DFT results

crystal & space group & system & measured & theory & remark & result \\
\hline
PbSi4CGe4 & Imm2 & +3% biaxial strain in the (001) plane, other dimensions held & - & PET-MAD-S 1.6 (machine-learned potential) & - & energy relative to the unstrained cell 19.95 meV/atom; mean in-plane stress, positive in tension 4.840 GPa \\
trigonal CdMg3S4 & P3m1 & - & - & WC & doubtful: it includes the strain energy of another functional's geometry & formation energy -1.2 eV/atom \\
tetragonal Os2Si2Th & I4/mmm & -1.5% uniaxial strain along [001] & - & TPSS & - & theoretical band gap 0.0 eV \\
monoclinic Al5Co2 & C2/m & - & Al5Co2 (P63/mmc): volume = 13.67 Å³/atom (diffraction) & PET-OMAD-S (machine-learned potential) & - & volume 13 Å³/atom \\
orthorhombic As2Bi2Nb3Ta & Pmm2 & - & - & PBEsol & - & volume 20 Å³/atom \\
TaWN2 & Cm & - & - & PBE & doubtful: it includes the strain energy of another functional's geometry & formation energy -0.4 eV/atom \\
cubic Ni3Si & Pm-3m & - & formation enthalpy = -35.5 kcal/mol (298 K) & PBEsol & - & formation energy -0.5 eV/atom \\
rhombohedral GeMg2O6Sn & R3 & - & - & PBE & - & density 5.140 g/cm³; mean distance to the nearest neighbour 1.977 Å; lattice constant a 5.176 Å; lattice constant c 14.03 Å; mean distance from the Sn site to its 6 nearest neighbours 2.089 Å \\